Calculated properties

Calculations on orthorhombic barium lithium arsenide (BaLiAs) (Cmcm) with DFT (r2SCAN) yield a formation energy from the elements of -1.01 eV/atom. With hybrid DFT (HSE06), we obtain for orthorhombic vanadium molybdenum germanide (VMoGe4) (Cmmm) (superlattice with a 1 + 1 repeat) a formation energy from the elements of -0.15 eV/atom. Calculations on monoclinic Ni-Cu-Au compound Ni6CuAu (P2/m) (superlattice with a 1 + 1 repeat) with DFT-LDA (remark: doubtful: it includes the strain energy of another functional's geometry) yield a formation energy from the elements of 0.13 eV/atom. Calculations on tetragonal NaPoSeS (I-4m2) (superlattice with a 1 + 1 repeat) with DFT (PBEsol) yield a formation energy from the elements of -0.52 eV/atom. With hybrid DFT (HSE06), we obtain for cubic Y-Cd compound YCd3 (Fm-3m) a formation energy from the elements of -0.32 eV/atom. Calculations on tetragonal Zr-Fe compound Zr2Fe (I4/mmm) with DFT (PBEsol) yield a formation energy from the elements of -0.11 eV/atom. Calculations on tetragonal Nb-Fe-Cu compound Nb4FeCu (P4/nbm) (superlattice with a 1 + 1 repeat) with SevenNet-l3i5 (machine-learned potential) yield a formation energy from the elements of 0.01 eV/atom. Calculations on HfMn2AsP (P4/mmm) (1 + 1 superlattice) with DFT (r2SCAN) yield a formation energy from the elements of -0.40 eV/atom. When NbB2 (P6/mmm) is measured, the formation enthalpy is -247 kJ/mol (298 K, oxygen bomb calorimetry). With DFT (PBEsol), we obtain for AlB2-type niobium diboride (P6/mmm) a formation energy from the elements of -0.80 eV/atom. Calculations on CsRbBr2Cl4 (R-3m) (2 + 2 superlattice) with SevenNet-l3i5 (machine-learned potential) yield a formation energy from the elements of -1.13 eV/atom. With mBEEF, we obtain for MnFeNi4Si2 (P4/mmm) (remark: doubtful: it includes the strain energy of another functional's geometry) a formation energy from the elements of -0.38 eV/atom. With MACE-MPA-0 (machine-learned potential), we obtain for Co2AgSn (P4/mmm) a formation energy from the elements of 0.26 eV/atom. Calculations on orthorhombic Ru-W-Co compound RuWCo2 (Pmm2) (superlattice with a 1 + 1 repeat) with DFT (PBEsol) yield a formation energy from the elements of -0.02 eV/atom. With DFT (PBEsol), we obtain for monoclinic Y-Sc-Ti-Co compound YScTi4Co2 (Pm) (superlattice with a 1 + 1 repeat) a formation energy from the elements of -0.16 eV/atom. Calculations on tetragonal Al-Sn-Bi compound Al2SnBi2 (I4/mmm) with DFT (PBEsol) yield a formation energy from the elements of 0.17 eV/atom. Calculations on monoclinic Co2V2Se3S3 (Pm) (superlattice with a 1 + 1 repeat) with DFT (PBEsol) yield a formation energy from the elements of -0.69 eV/atom.